DFT results

We ran vdW-DF-C09 on ScBiSb2Se2Te4 (Pm, #6) (+0.5% biaxial strain in the (010) plane) and found that its average volume per atom is 30 Å^3/atom.
When CaMg2Ga4 (I4/mmm, #139) is calculated with PET-MAD-S 1.6 (machine-learned potential), the average volume per atom is 20 Å^3/atom.
We ran r2SCAN+SOC on Sr2IrAgC (P4/mmm, #123) and found that its average volume per atom is 23 Å^3/atom.
When Si3Ge7 (R3m, #160) (-1% biaxial strain in the (0001) plane) is calculated with GFN1-xTB (tight binding), the average volume per atom is 23 Å^3/atom.
We ran HSEsol on Rb2Cu2HfS4 (C222, #21) and found that its average volume per atom is 24 Å^3/atom.
We ran r²SCAN on Nb3Ru (Immm, #71) and found that its average volume per atom is 17 Å^3/atom.
When BaAu2Sn2 (I4/mmm, #139) is calculated with SOGGA, the average volume per atom is 25 Å^3/atom. Experimentally, BaAu2Sn2 (P4/nmm) has a volume of 25.76 Å³/atom (273 K, diffraction).
We ran GGA-PBEsol on RbGeAs (P3m1) and found that its average volume per atom is 28 Å^3/atom.
We ran GGA-PBEsol on Pb3CdTe4 (Pmmm, #47) (-2% biaxial strain in the (001) plane) and found that its average volume per atom is 31 Å^3/atom.
We ran SCAN on YScZn2 (Fm-3m, #225) and found that its average volume per atom is 20 Å^3/atom.
We ran PBEsol+U on Cs5AuO2Te (P4/mmm, #123) and found that its average volume per atom is 38 Å^3/atom.
We ran DFT-LDA on Sc4PtAg3 (P4/mmm, #123) and found that its average volume per atom is 18 Å^3/atom.
When Mg2Si (P-62m, #189) is calculated with PET-MAD-S 1.6 (machine-learned potential), the average volume per atom is 19 Å^3/atom. In the lab, Mg2Si (Fm-3m) shows a volume of 21.22 Å³/atom (diffraction).
We ran MACE-MPA-0+D3(BJ) (machine-learned potential) on K2SICl3Br2 (Fmm2, #42) and found that its average volume per atom is 30 Å^3/atom.
We ran PET-OMat-S (machine-learned potential) on kesterite Ag2ZnSiS4 (+0.8% uniaxial strain along [110]) and found that its average volume per atom is 21 Å^3/atom.
We ran r²SCAN on CaSrICl3 (R3m, #160) and found that its average volume per atom is 32 Å^3/atom.